With r2SCAN, we obtain for the (010) surface of GaAl2Sb3 (Cc) (13.0 Å film) an ionization potential (IP) of 4.96 eV.
With PBEsol, we obtain for a (100)-oriented slab of F6K2NaSc (about 12 Å thick, with Br for the outermost F) an ionization potential (IP) of 7.24 eV.
Calculations on an ultrathin sheet of indium monosulfide with LDA yield an ionization potential (IP) of 6.53 eV.
With HISS+SOC, we obtain for the (11-20) facet of As2Sn2Sr (R-3m, No. 166) (6.3 Å film) an ionization potential (IP) of 4.27 eV.
With PBEsol, we obtain for the (001) surface of YCuS2 (P212121) (6.2 Å film) an ionization potential (IP) of 5.45 eV.
With rev-vdW-DF2, we obtain for an ultrathin sheet of BrHHfSe (R3m, No. 160) (1 layer) (remark: doubtful) an ionization potential (IP) of 6.35 eV.
Calculations on the (11-20) facet of AsOYZn (R-3m, No. 166) (3.9 Å film) with LDA yield an ionization potential (IP) of 4.81 eV.
Calculations on the (010) surface of Cu2SnS3 (Fdd2) (17.1 Å film) with r2SCAN+SOC yield an ionization potential (IP) of 5.02 eV. In the lab, Cu2SnS3 (Cc) shows an ionisation energy of 5.18 eV (powder, photoemission yield spectroscopy).
With PBEsol, we obtain for the (11-20) facet of ordered Mg0.25Cd0.75S0.25Te0.75 (P3m1, No. 156) (4.5 Å film) an ionization potential (IP) of 5.68 eV.
With PBEsol, we obtain for the (010) facet of HOSY (P2_1/m, No. 11) (5.8 Å film) an ionization potential (IP) of 4.95 eV.
Calculations on an ultrathin sheet of ordered NiSe1.5S0.5 with HISS yield an ionization potential (IP) of 5.62 eV.
Calculations on an ultrathin sheet of Cl6MgV2 (C2/m, No. 12) (1 layer) with r2SCAN+D3(BJ) (remark: not the ground state) yield an ionization potential (IP) of 5.33 eV.
With r2SCAN, we obtain for the (100) surface of Zn2SnSiAs4 (I-42m) (11.4 Å film) an ionization potential (IP) of 5.37 eV.
Calculations on the (001) facet of MgO6Si2Sn (C2/c, No. 15) (10.3 Å film) with HISS yield an ionization potential (IP) of 6.75 eV.
With HSE06, we obtain for a substitutional cadmium impurity at the mercury site (Cd_{Hg}) in a sheet of mercury(II) iodide (1 in 8) an ionization potential (IP) of 7.10 eV.
With r2SCAN+SOC, we obtain for the (010) surface of NaO2Br (P21/c) (5.7 Å film) an ionization potential (IP) of 4.61 eV.